First-principles data

rev-vdW-DF2 gives Ni2Cl3Br in C2/m (remark: doubtful) a mean electron effective mass of 1.17 electron masses.
RPBE+D3 predicts that the MgZnSSe (112̄0) surface in P3m1, #156 (8.1-Å-thick slab) has an electron affinity of 3.39 eV.
PBE gives the ordered Ge₀.₅Si₀.₅O₂ (110) surface in C222₁, #20 (10.2-Å-thick slab) a surface energy of 1.03 J/m².
When Ni (Fm-3m) is measured, the volume is 10.94 Å³/atom (diffraction). PBEsol gives hcp nickel in P6₃/mmc, #194 a volume of 10.4 Å³ per atom.
PBE gives SrPbZrTiO₆ in Pm, #6 a highest zone-centre vibration of the computed cell of 716.3 cm⁻¹.
revPBE gives the (100) surface plane of titanium monosilicide (TiSi) in Cmmm, #65 (9.0-Å-thick slab) a work function of 3.76 eV.
PBE+D3(BJ) gives a 2D slab of ordered Hf₀.₅Zr₀.₅S₂ in P2₁/m, #11 (2 monolayers) an ionization potential of 6.33 eV.
PBE gives MgCdZn₂SeTe₃ in Pm, #6 a bulk modulus of 41 GPa.
PBE+D3(BJ) predicts that a neutral W antisite on the Nb site (WNb) in NbWS₄ in P6̄m2, #187 (24-atom simulation cell) has a mean outward shift of the defect site's first shell of neighbours of -0.036 Å and a largest shift of a host atom of 0.048 Å.
PBE+D3 predicts that the rock-salt rubidium bromide (110) surface in Fm3̄m, #225 (9.7-Å-thick slab) (remark: doubtful: it includes the strain energy of another functional's geometry) has a surface energy of 0.39 J/m².
LDA gives a 2D slab of molybdenum sulfoselenide (MoSeS) in C2/m, #12 (1-layer slab) a mean electron effective mass of 0.50 electron masses.
PBE gives a neutral Sn-on-Zn antisite (site 2 of 2) in Zn2SnGeO6 in R3 (40-atom cell) a theoretical widest gap near the Fermi level of 0.937 eV and a theoretical gap between filled and empty levels of 0.379 eV.
r²SCAN+D3(BJ) predicts that a 2D slab of In₂SbI in P6₃mc, #186 (1-layer slab) has a formation energy of -0.17 eV per atom.
r²SCAN gives S at the N position (SN) in SrMg₂N₂ in P3̄m1, #164 (sublattice concentration 1/12) (remark: doubtful) a net spin moment of the cell of 0.188 μB and a largest spin moment on one atom of 0.016 μB.
PW91 predicts that a neutral In vacancy in In3GaAs4 in P-43m (32-atom cell) (remark: doubtful) has a net spin moment of the cell of 0.002 μB and a largest spin moment on one atom of 0.000 μB.
PBE+rVV10L predicts that a neutral Sc-site vacancy (VSc) (site 2 of 2) in Sc₂GaAlO₆ in R3, #146 (supercell size: 40 atoms, reference: pure elements) (remark: doubtful: it includes the strain energy of another functional's geometry) has a formation energy of 12.42 eV.
PBE gives Pb at the Sc position (PbSc) in zinc-blende scandium mononitride in F4̄3m, #216 (sublattice concentration 1/16) (remark: doubtful: it includes the strain energy of another functional's geometry) a substitution energy of 5.37 eV.
r²SCAN predicts that a neutral Mg-site vacancy (VMg) (next to 3 Ge and 9 Mg) in Mg₅Ge in R32, #155 (24-atom simulation cell) has a density of states within about 0.4 eV of the Fermi level of 0.393 states/eV per atom.
PBE0@PBE gives Ir2SbAsS2 in P21 a theoretical smallest direct gap of 3.068 eV.
CHGNet 0.3.0 (machine-learned potential) gives Cu2InGaW4O16 in C2 a volume of 11.8 Å³ per atom.
PBE predicts that a sheet of Zr2S3Te (remark: doubtful) has a density of states within about 0.4 eV of the Fermi level of 0.147 states/eV per atom.
PW91 gives the B2 HfCo (110) surface in Pm3̄m, #221 (4.5-Å-thick slab) a density of states within about 0.2 eV of the Fermi level of 0.791 states/eV per atom and a largest spin moment on one atom of 0.000 μB.
SevenNet-0+D3(BJ) (machine-learned potential) predicts that GaAlO3 in R-3 has a formation energy of -2.54 eV per atom.
PBEsol predicts that the VPtNi (100) surface in Imm2, #44 (5.3-Å-thick slab) has a theoretical band gap of 0.00 eV.
Experimentally, Cs2PO3F (Pnma) has a volume of 20.90 Å³/atom (240 K, diffraction). r²SCAN gives Cs2PO3F in Pnma a volume of 20.9 Å³ per atom.
HSE06@PBE predicts that a (110)-oriented film of zinc(II) selenide (ZnSe) (thickness ≈ 12 Å, O substituted for the outermost Se) has a theoretical band gap of 1.41 eV.
PBE gives LaY in R3m, #160 a volume of 34.7 Å³ per atom.
As measured, Au (Fm-3m) has a mean surface energy of 1.41 J/m² (near melting point). PET-OMat-S (machine-learned potential) gives the face-centered cubic gold (311) surface (3.7-Å-thick slab) a surface energy of 0.85 J/m².
r²SCAN gives the rock-salt indium(III) phosphide (110) surface (9.8-Å-thick slab) a density of states within about 0.2 eV of the Fermi level of 0.468 states/eV per atom.
PBE gives AuCu₃Sn₄ in P3̄m1, #164 a lattice constant a of 4.245 Å, a lattice constant c of 10.44 Å, a density of 8.788 g/cm³, a mean distance to the nearest neighbour of 2.654 Å and a shortest distance between two atoms of 2.513 Å.
PBEsol gives MgCdZnO₃ in Cm, #8 a shear modulus (Hill average) of 30.66 GPa, a Young's modulus (Hill average) of 84.69 GPa and a Poisson's ratio (Hill average) of 0.381.
In the lab, SnSe2 (P-3m1) shows an electron mass of 0.4 m_e (trigonal). PBE+D3(BJ) gives 1T-tin(IV) selenide a mean electron effective mass of 0.26 electron masses.